| crystal | space group | system | theory | theoretical smallest direct gap [eV] | experiment |
|---|---|---|---|---|---|
| TiSnPtSe6 | #149 | at 1.5 GPa | r2SCAN0 | 1.776 | - |
| boron nitride | #42 | (010) plane strained biaxially by -2% | HSE06 | 6.110 | BN (hexagonal (layered), P63/mmc): smallest direct gap 6.42 eV (film, 300 K, photocurrent excitation spectroscopy) |